First-principles data

compound & space group & case & theory & remark & volume [Å3/atom] & measured \\
\hline
ZrIr2Cu & P4/mmm & - & HSE12s & - & 15 & - \\
Ta5Cr & C2/m & - & PBEsol & - & 17 & - \\
Na3AuO & Pm-3m & +2% biaxial strain in the (001) plane & BEEF-vdW & - & 21 & - \\
TeSe2 & C2 & at 8 GPa & r²SCAN+D3(BJ) & - & 23 & - \\
ZrMoNbN3 & P3m1 & - & HSE12s & - & 11 & - \\
Sb2GaN2As & P3m1 & - & HSEsol & - & 18 & - \\
Hf3TaS6Te2 & C2/m & - & HSE06+D3(BJ) & - & 22 & - \\
BaPbBr4 & P-1 & - & rVV10 & - & 38 & - \\
Mg2ZnN2 & I4/mmm & -3.6% biaxial strain in the (100) plane & PBEsol & - & 11 & - \\
anticotunnite dilithium oxide & - & - & rigid-ion Morse (force field) & - & 8 & Li2O (Fm-3m): volume 8.26 Å³/atom (diffraction) \\
VCrO2 & R-3m & - & AM05 & not the ground state & 10 & - \\
Mo2Ru3Al & P4/mmm & - & r2SCAN & - & 14 & - \\
Cs2TlTaSe4 & I-42m & - & PBEsol & - & 36 & - \\
ordered MgSe0.5Te0.5 & P4/mmm & - & PET-MAD-S 1.6 (machine-learned potential) & - & 24 & - \\
Ir3RhCu & Cm & - & r2SCAN & - & 14 & - \\
MgScAlO4 & Imma & - & PBEsol & - & 11 & - \\